Ag2 Cd1 S2 Se2 Sn1 (space group C2, no. 5) by r²SCAN+rVV10 → cell volume per atom 25.7 Å^3/atom
K2 Se4 Sn1 Sr1 (space group I-42m, no. 121) by HSE06+D3 → cell volume per atom 27.9 Å^3/atom
Li2Mo3S4 (space group P1) by r²SCAN → cell volume per atom 16.5 Å^3/atom
Sc2InN (space group P63/mmc), no spin by r²SCAN → cell volume per atom 17.2 Å^3/atom
Ba8 O24 Pt1 Ti7 (space group P3m1, no. 156), nonmagnetic calculation by r²SCAN → cell volume per atom 13.3 Å^3/atom
Bi1 O2 Zr2 (space group P-3m1, no. 164) by r²SCAN+rVV10 → cell volume per atom 16.8 Å^3/atom
B2 Cd3 O6 (space group P-1, no. 2) by r²SCAN+rVV10 → cell volume per atom 12.1 Å^3/atom; vs expt.: B2 Cd3 O6 (Pnnm): volume = 11.70 Å³/atom (290 K, diffraction)
Al5 Mn2 (space group P63/mmc, no. 194) by r²SCAN → cell volume per atom 14.6 Å^3/atom